Computed values

Crystal; Symmetry; Case; Functional; Remark; Result; expt.
monoclinic palladium chromium oxide (PdCrO2); #12; -1.5% strain applied along the [010] axis; DFT (PBE); -; calculated band gap 0.00 eV; unstrained PdCrO2 (delafossite, paramagnetic, R-3m): band gap 0 eV (metallic, no gap)
cubic tin silicide (Sn3Si5); #215; -1.2% strain applied along the [111] axis; MACE-MPA-0 (machine-learned potential); -; lowest Γ-point phonon frequency excluding acoustic modes (imaginary reported as negative) 78.60 cm-1; -
SnGeSSe; Pmc21; -2% biaxial strain in the (001) plane; optB88-vdW; -; cell volume per atom 25.4 Å³/atom; -
hexagonal zirconium aluminum carbide (Zr4Al3C6); #194; -1.5% strain applied along the [0001] axis; MACE-MPA-0 (machine-learned potential); -; "strain energy 2.809 meV atom⁻¹; stress along the uniaxial loading direction (positive for tension) -4.802 GPa"; -
corundum-type rhodium(III) oxide; -; ε_biax = +2% in the (0001) plane; r²SCAN+D3(BJ); -; effective mass of electrons 2.19 m₀; -
Hf3ZrO8; P-43m; -; r2SCAN meta-GGA; -; mh* (harmonic average over directions) 1.259 m₀; -
ilmenite-type zinc metagermanate; #148; ε_biax = -1% in the (10-10) plane; DFT (PBE); -; "strain energy 2.000 meV atom⁻¹; mean in-plane stress (negative in compression) -2.919 GPa"; -
Nb4VN5; I4/m; -; SevenNet-l3i5 (machine-learned potential); -; bulk elastic modulus 293 GPa; -
trigonal Ga2AlPAs2; #156; -; DFT (PBEsol); -; calculated direct band gap 1.018 eV; -
monoclinic zirconium tungsten telluride (ZrWTe4); #10; -; optB88-vdW; -; calculated band gap 0.00 eV; -
orthorhombic Ge3Si5; #35; -; r2SCAN meta-GGA; without LO-TO splitting; highest Γ-point phonon frequency 491 cm-1; -
AuMnC2O6; R-3; at 20 GPa; MACE-MPA-0 (machine-learned potential); -; cell volume per atom 9.8 Å³/atom; -